TaS2, neutral S-site vacancy in a sheet, supercell of 36 atoms at an in-plane biaxial strain of +4% | PBE (remark: doubtful: the moment doesn't fit the electron count, so bands are partly filled on this k-mesh) | total spin moment m_s of the cell 1.228 μ_B | maximum site-projected spin moment 0.093 μ_B
Ti, (11-20) film, about 9 Å thick, with Al for the outermost Ti | PBE | electronic density of states near the Fermi level (within about 0.2 eV) 1.350 states/eV per atom
ordered Ta0.25Nb0.75N (space group P-6m2) | PBEsol | lattice parameter a 2.932 Å | c-axis lattice parameter 11.44 Å
TiMo2WFe8 (space group P3m1) | PBE | electronic density of states near the Fermi level (within about 0.4 eV) 1.383 states/eV per atom
SnGe3S2Se2 (space group Pm) | MACE-MPA-0 (machine-learned potential) (remark: doubtful: it includes the strain energy of another functional's geometry) | formation energy -0.29 eV atom⁻¹
ordered In0.75Ga0.25Te (space group I422) | r2SCAN | directional harmonic mean hole mass ⟨1/m_h*⟩⁻¹ 0.354 m₀ | largest normal-mode wavenumber at the simulation cell's Brillouin-zone center 187.8 cm-1
WSiC2 (space group R3m), neutral C on the Si site, cell size N_atoms = 28 | PBEsol | electronic density of states near the Fermi level (within about 0.4 eV) 0.374 states/eV per atom
Pb6S5Se (10-10) surface (space group P-3m1), 3.7 Å slab | PBEsol (remark: doubtful: it includes the strain energy of another functional's geometry) | surface energy γ 0.49 J m-2
wurtzite AlP (10-10) surface, 16.7 Å slab | MS2 | calculated E_g^dir 2.390 eV [experimental value: bulk AlP (zincblende, F-43m): smallest direct gap 3.58 eV (300 K)]
Ga2AlP2As (space group P3m1), Si on the P site (next to 3 Al and 1 Ga), 1/8 substitution | RPBE+D3 (remark: doubtful) | total spin moment m_s of the cell 0.208 μ_B | maximum site-projected spin moment 0.023 μ_B
Ta2O5 (010) surface (space group Cmmm), 13.0 Å slab | WC | ionization energy 5.67 eV
TaTe4 (100) surface (space group P4/mcc), 13.3 Å slab | PBE | calculated energy gap 0.00 eV [experimental value: bulk TaTe4 (P4/mcc): band gap 0 eV (metallic, no gap)]
Li3GaAl2O6 (100) surface (space group C2/m), 13.0 Å slab | PBE0@PBE | ionization energy 6.72 eV
r-BN (space group R3m) | r2SCAN+rVV10 | V/N 8.7 Å^3/atom [experimental value: BN (F-43m): volume 5.91 Å³/atom (diffraction)]
MnCo2 (space group P-3m1), (0001) surface, 11.9 Å film | PBE (remark: doubtful) | calculated energy gap 0.00 eV
ordered Ga0.5Al0.5N (11-20) surface (space group P3m1), 6.3 Å slab | vdW-DF (remark: doubtful: it includes the strain energy of another functional's geometry) | surface energy γ 2.12 J m-2
rhombohedral V2O3 | PBEsol | V/N 9.4 Å^3/atom [experimental value: volume 9.86 Å³/atom (diffraction)]
ordered Sn0.25Si0.75 (space group Fmm2) | r2SCAN | arithmetic mean of the Voigt and Reuss shear moduli 40.48 GPa | isotropic Young's modulus in the Voigt–Reuss–Hill (VRH) scheme 102.2 GPa | isotropic Poisson ratio (VRH) 0.262 | longitudinal wave velocity of the polycrystalline aggregate 6.067 km s⁻¹ | polycrystalline shear wave velocity 3.446 km s⁻¹ | Debye temperature derived from elastic moduli 391.6 K
NbWS2Te2 (space group P-6m2), Fe on the W site, 1/4 substitution | rev-vdW-DF2 | electronic density of states near the Fermi level (within about 0.4 eV) 0.523 states/eV per atom | degree of spin polarisation around E_F 9.25 % | total spin moment m_s of the cell 0.566 μ_B | maximum site-projected spin moment 0.671 μ_B
ordered In0.8Ga0.2As (space group Cm), Ge on the As site (site 1 of 5), 1/15 substitution | r2SCAN | lattice parameter a 7.378 Å | unit cell dimension b 4.265 Å | c-axis lattice parameter 17.57 Å | average distance from the dopant site to its 4 nearest neighbors 2.596 Å | ΔV/V (per-atom volumes) 0.045 %
ordered AgCl0.6I0.4 (space group Immm) | PBEsol | formation energy -0.36 eV atom⁻¹
orthorhombic WTe2, sheet, 2 monolayers | PBE | work function Φ 4.29 eV [experimental value: WTe2 (Pmn21): work function 4.9 eV ((001) face, laser ARPES)]
TiSiN2O (010) surface (space group Cc), 11.6 Å slab | rSCAN (remark: doubtful: it includes the strain energy of another functional's geometry) | surface energy γ 1.66 J m-2
PdNi2 (101) surface (space group I4/mmm), 5.2 Å slab | LDA | work function Φ 4.79 eV